Q: What does r2SCAN+rVV10 give for TiMnTe₄ [P-3m1, no. 164] (P = 1 GPa)?
A: The a-axis lattice constant is 3.813 angstrom, the unit-cell parameter c is 12.51 angstrom, the ρ is 6.464 g cm⁻³, the mean nearest-neighbour (NN) spacing is 2.722 angstrom, the smallest first-neighbour distance of tellurium is 2.680 angstrom and the maximum first-shell Te–neighbour separation r_max is 2.764 angstrom.

Task: estimate the HSE06 result for RbFeSe2 [I-4m2] (remark: not the ground state; doubtful: it relaxed to a cell whose proportions differ from the given one's by over 8%).
Answer: net spin moment 1.25 Bohr magnetons per atom

Q: What does HSE06 give for WPtCd [P4/nmm, no. 129] (-1.5% equibiaxial strain in (001))?
A: The electronic density of states near the Fermi level (within about 0.2 eV) is 0.306 states/eV per atom, the E_strain is 10.82 meV/atom and the direction-averaged in-plane stress σip (positive for tension) is -7.106 GPa.

Q: What does SevenNet-l3i5 (machine-learned potential) give for La₂Ru₃Co [R-3m, no. 166]?
A: The volume is 18.6 Å³/atom.

Q: What does LDA give for CaRhSiN [P4/nmm, no. 129]?
A: The volume is 15.1 Å³/atom.

Q: What does r²SCAN give for wolframite-type indium vanadate (+1.5% equibiaxial strain in (100))?
A: The a-axis lattice constant is 4.670 angstrom, the b-axis length is 5.716 angstrom, the unit-cell parameter c is 5.016 angstrom, the ρ is 5.702 g cm⁻³, the mean nearest-neighbour (NN) spacing is 1.836 angstrom and the smallest first-neighbour distance of indium is 2.086 angstrom.
Experimentally, unstrained InVO4 (phase not stated) has a density of 4.61 g/cm³ (crystalline phase).

Q: What does r²SCAN give for Cs2TiCl4Br2 [C2/m] (remark: doubtful)?
A: The mh* (harmonic average over directions) is 2.829 m₀.

Task: estimate the r²SCAN result for ScHfAg [P2₁/m, no. 11].
Answer: volume 20.7 Å³/atom

Task: estimate the HSE12+SOC result for HfScCu [P4/mmm, no. 123] (remark: doubtful: the average over energy may be far from the value at the Fermi level itself, and can even change the other way).
Answer: electronic density of states near the Fermi level (within about 0.2 eV) 0.835 states/eV per atom

Q: What does HSE06 give for hexagonal gadolinium oxide [P-3m1, no. 164]?
A: The net spin moment is 2.80 Bohr magnetons per atom.

Q: What does r²SCAN give for Cs2HfBr5I [I4mm] (+2% uniaxial strain along [110])?
A: The mean lateral strain ε_lat is -0.560 %.

Q: What does LAK give for BaRh₂GaAs [I4mm, no. 107] (+1% equibiaxial strain in (100))?
A: The theoretical energy gap is 0.00 eV.

Q: What does rVV10 give for manganese diselenide (MnSe₂) [P6₃/mmc, no. 194] (keeping the VSe₂ lattice)?
A: The electronic density of states near the Fermi level (within about 0.2 eV) is 0.814 states/eV per atom, the spin polarization P close to the Fermi level is -44.20 % and the max. atomic spin moment ms is 2.534 μB.
When unstrained MnSe2 (pyrite, Pa-3) is measured, the ordered moment is 5 μB (for Mn).

Q: What does SevenNet-l3i5+D3(BJ) (machine-learned potential) give for calcium indate (CaIn₂O₄) [Fd-3m, no. 227]?
A: The longitudinal wave velocity of the polycrystalline aggregate is 5.547 km s⁻¹, the transverse sound velocity vt of the polycrystalline aggregate is 2.541 km s⁻¹ and the θD from elastic constants is 349.6 K.

Task: estimate the GGA-PBEsol result for CsKH₂S₂ [Pm, no. 6] (-1% equibiaxial strain in (100)).
Answer: lowest ω_opt(Γ) (< 0 if imaginary) 14.75 cm^-1, relative permittivity εr (electronic contribution, averaged over directions) 2.984 and n∞ (orientational average) 1.728

Task: estimate the AM05 result for K₂GeClBr₃ [Immm, no. 71].
Answer: electron effective mass m* 0.17 m₀

Q: What does N12 give for ScNi₄Ga [F-43m, no. 216]?
A: The formation enthalpy is -0.49 eV/atom.

Q: What does r²SCAN give for velikite (Cu₂HgSnS₄)?
A: The volume is 21.3 Å³/atom.

Q: What does GGA-PBEsol give for Sn [P-62m]?
A: The electronic density of states near the Fermi level (within about 0.2 eV) is 0.571 states/eV per atom.

Q: What does r2SCAN+D3(BJ)-ATM give for Be₃CdZn₂Te₆ [P3m1, no. 156]?
A: The mh* (harmonic average over directions) is 0.405 m₀.

Task: estimate the r2SCAN+D3(BJ) result for MgZn₂Te₃ [Cmc2₁, no. 36] (remark: doubtful: it includes the strain energy of another functional's geometry).
Answer: formation enthalpy -0.68 eV/atom

Q: What does r²SCAN give for MnGa2S4 [I-4] (-3% biaxial strain in the (001) plane)?
A: The volume is 21.2 Å³/atom.
When unstrained MnGa2S4 (C2/c) is measured, the volume is 20.77 Å³/atom (diffraction).

Task: estimate the PET-OMAD-S (machine-learned potential) result for IrAl₅ [Pmmm, no. 47] (remark: without LO-TO splitting).
Answer: highest Γ-point phonon frequency 408 cm^-1

Q: What does r2SCAN+rVV10+SOC give for MoV2C2 [R-3m]?
A: The theoretical energy gap is 0.00 eV.

Q: What does GGA-PBEsol give for InAl₄P₃N₂ [R3m, no. 160]?
A: The formation enthalpy is -0.41 eV/atom.

Q: What does MACE-MPA-0 (machine-learned potential) give for AuIn3P2Se2 [P-4m2]?
A: The volume is 27.6 Å³/atom.

Task: estimate the GGA-PBEsol result for ZrNbSe₄ [I-4m2, no. 119] (under uniaxial strain of -0.5% in the [001] direction).
Answer: volume 22.6 Å³/atom

Task: estimate the GGA-PBEsol result for Ag₂CdSiTe₄ [I-42m, no. 121].
Answer: volume 30.5 Å³/atom

Q: What does r²SCAN give for SrCuSeF [P4/nmm, no. 129] (under uniaxial strain of -2% in the [110] direction)?
A: The E_strain is 1.532 meV/atom and the tension-positive uniaxial stress is -1.366 GPa.

Q: What does HSE06 give for CaLaTi4Ir6 [I4/mmm]?
A: The volume is 16.7 Å³/atom.

Q: What does GFN1-xTB (tight binding) give for In₄PAs₃ [I-42m, no. 121]?
A: The isotropic shear modulus μ (Hill approximation) is 16.36 GPa, the modulus of elasticity (Hill average) is 44.74 GPa, the elastic stiffness constant C11 is 70.67 GPa, the elastic stiffness constant C12 is 48.70 GPa, the elastic stiffness constant C13 is 48.79 GPa and the elastic stiffness constant C33 is 70.34 GPa.

Task: estimate the r2SCAN+D4 result for NiAs-type magnesium selenide [P6₃/mmc, no. 194].
Answer: volume 20.3 Å³/atom